First-principles data

MgZrCo in Cmcm (pressurized to 3 GPa) was studied in PBEsol, where its volume equals 17 Å³ per atom.
P2O2Se in I4/mmm was studied in SevenNet-0 (machine-learned potential), where its volume equals 12 Å³ per atom.
Within PBEsol, Ga4N3As in P3m1 (-1.5% [1-100] uniaxial strain) is found to have a volume of 14 Å³ per atom.
Measurements on In2Te3 (F-43m) find a volume of 35.18 Å³/atom (diffraction). Within PBEsol, indium(III) telluride (In2Te3) in I41md is found to have a volume of 41 Å³ per atom.